Computed values

Crystal & Symmetry & Case & Theory & Computed band-gap energy [eV] & lab value \\
\hline
MoNi₅Al₄ & No. 123 & - & r2SCAN & 0.00 & - \\
Hf₇W₆O₃₀ & No. 143 & - & vdW-DF3-opt1 & 0.00 & - \\
Au₅NiSb & No. 123 & keeping the Au₅NiAs lattice & HSE06 & 0.00 & - \\
Ti3Cu4 & I4/mmm & -1.5% uniaxial strain along [110] & PBEsol & 0.00 & - \\
SrLaGaO₄ & No. 107 & - & HSE06 & 4.80 & - \\
ScHfAu₄ & No. 12 & +1.5% shear, axes [001] and [010] & PBEsol & 0.00 & - \\
W₃Pd₂ & No. 139 & +3% (110) biaxial strain, out-of-plane dimension fixed & HSE06 & 0.00 & - \\
C₂₂F₁₄ & No. 12 & - & ωB97X & 7.25 & C22F14 (P21/c): optical gap = 1.78 eV (film, spectroscopic ellipsometry) \\